Within MACE-MPA-0 (machine-learned potential), Co3Ni2Cu2 in C2/m (remark: without LO-TO splitting) is found to have a highest phonon wavenumber at q = 0 (without LO–TO splitting) of 254 cm-1. Within r2SCAN, RuCu11 in C2/m is found to have an elastic Debye temperature θ<sub>D</sub> of 357.9 K. orthorhombic Au2 Hg1 S2 Se2 Si1 in Fmm2, #42 (on the lattice of Ag2HgSiS2Se2) was studied in TASK, where its calculated E<sub>g</sub> equals 0.26 eV. AsOF in P21 (-0.5% biaxial strain in the (010) plane) was studied in rev-vdW-DF2, where its a-axis length equals 3.982 Å, its b lattice parameter equals 4.420 Å, its unit-cell edge length c equals 5.605 Å, its volumetric mass density equals 3.720 g/cc, its average nearest-neighbour interatomic distance equals 1.815 Å and its shortest center-to-vertex distance in the F coordination polyhedron equals 1.826 Å. trigonal Ba1 Bi1 H1 Zn1 in P3m1, #156 (on the lattice of SrZnBiH) was studied in PBEsol, where its compression modulus equals 59 GPa. Ta2WVS8 in Imm2 was studied in rev-vdW-DF2, where its formation energy from the elements equals -1.08 eV atom⁻¹. Within MACE-MPA-0 (machine-learned potential), cubic N1 Ti1 Zr3 in Pm-3m, #221 (remark: without LO-TO splitting) is found to have a highest phonon wavenumber at q = 0 (without LO–TO splitting) of 451 cm-1. monoclinic In2 Mg1 Se2 Te2 in C2, #5 was studied in LDA (remark: doubtful: it includes the strain energy of another functional's geometry), where its formation energy from the elements equals -0.55 eV atom⁻¹. monoclinic B1 Ga1 In1 N4 Sc1 in Pm, #6 was studied in AK13, where its calculated lowest direct band-gap energy E<sub>dir</sub> equals 1.941 eV. hexagonal Co1 Ir1 Ta1 in P6<sub>3</sub>/mmc, #194 was studied in BEEF-vdW, where its calculated E<sub>g</sub> equals 0.00 eV. orthorhombic ordered Zr<sub>0.25</sub>Ti<sub>1.75</sub>N in Amm2, #38 was studied in r2SCAN, where its mean density of states in a window of roughly ±0.4 eV centred on E<sub>F</sub> equals 0.472 states/eV per atom. monoclinic Mo1 Re4 Ta2 in C2/m, #12 was studied in r2SCAN-L, where its atomic volume equals 15.8 Å^3/atom. Within OFR2, Ti2Cu3Ag3 in Pmm2 is found to have a mean density of states in a window of roughly ±0.2 eV centred on E<sub>F</sub> of 0.702 states/eV per atom. Within HSE12, orthorhombic Ag2 Rb1 Te2 Tl1 in Pmma, #51 (P2/m order with 50% unlike pairs) (remark: doubtful: a label or description may not fit the structure that was computed) is found to have a calculated E<sub>g</sub> of 1.48 eV. Within WC, Li6AsP in P-6m2 is found to have a calculated lowest direct band-gap energy E<sub>dir</sub> of 1.903 eV. Ca2NbBiO6 in R3 was studied in MS2 (remark: doubtful: it includes the strain energy of another functional's geometry), where its formation energy from the elements equals -2.59 eV atom⁻¹. Within r2SCAN, hexagonal In1 K2 O4 Sc1 in P-6m2, #187 is found to have a conduction-band effective mass of 0.51 m₀. HfTi5Ga4 in P4/m was studied in PBEsol, where its atomic volume equals 16.3 Å^3/atom. cubic F1 Na3 Te1 in Pm-3m, #221 (+1.5% biaxial strain in the (001) plane, other dimensions held) was studied in LDA, where its orientationally averaged effective hole mass (harmonic average) equals 0.733 m₀, its strain energy equals 2.461 meV atom⁻¹ and its average in-plane stress (tensile positive) equals 1.308 GPa. orthorhombic zirconium trisulfide (ZrS<sub>3</sub>) in Cmcm, #63 was studied in rev-vdW-DF2, where its conduction-band effective mass equals 0.74 m₀. Within PBEsol+D3(BJ), Al8As7Sb in I-42m is found to have a calculated lowest direct band-gap energy E<sub>dir</sub> of 1.180 eV. Within PET-OMat-S (machine-learned potential), hexagonal C2 Si1 Sn1 Ti4 in P-6m2, #187 is found to have a compression modulus of 147 GPa. Within HSE06, LiAgAlInS4 in I-4 (+1.5% shear strain between [001] and [100]) is found to have a conduction-band effective mass of 0.29 m₀. Hf2MnFeIr2Al2 in P-4m2 was studied in HSE06 (remark: doubtful: it includes the strain energy of another functional's geometry), where its formation energy from the elements equals -0.54 eV atom⁻¹. Within r2SCAN, ZrNbAg12Sb2 in I4/mmm is found to have a formation energy from the elements of 0.20 eV atom⁻¹. La4Ag2InGa in R-3m was studied in AM05 (remark: doubtful: it includes the strain energy of another functional's geometry), where its formation energy from the elements equals -0.34 eV atom⁻¹. triclinic As2 Bi1 In4 in P1, #1 (on the lattice of Sn4BiAs2) was studied in r2SCAN, where its mean density of states in a window of roughly ±0.4 eV centred on E<sub>F</sub> equals 0.347 states/eV per atom. Experiment gives MnPtSn (F-43m) a volume of 20.48 Å³/atom (diffraction). half-Heusler MnPtSn in F-43m was studied in r2SCAN, where its atomic volume equals 19.9 Å^3/atom. Within r2SCAN, CdSc4Sb4Se in R3m (on the lattice of CdAl4Sb4Se) is found to have a calculated E<sub>g</sub> of 1.10 eV. Within MS0, monoclinic Hf1 O2 Sc6 Zr1 in Cm, #8 is found to have a mean density of states in a window of roughly ±0.2 eV centred on E<sub>F</sub> of 1.017 states/eV per atom. Within r2SCAN, rhombohedral Be1 Hg3 S2 Te2 in R3m, #160 is found to have an isotropic shear modulus μ (Hill approximation) of 14.51 GPa, a Hill-averaged Young's modulus of 39.76 GPa, an elastic stiffness constant C<sub>11</sub> of 72.36 GPa, an elastic stiffness constant C<sub>12</sub> of 35.66 GPa, an elastic stiffness constant C<sub>13</sub> of 36.52 GPa and an elastic stiffness constant C<sub>33</sub> of 101.6 GPa. rhombohedral Cu3 N1 O3 Se1 in R3c, #161 was studied in PBEsol, where its volumetric mass density equals 5.430 g/cc, its average nearest-neighbour interatomic distance equals 1.783 Å, its a-axis length equals 7.962 Å and its unit-cell edge length c equals 11.08 Å.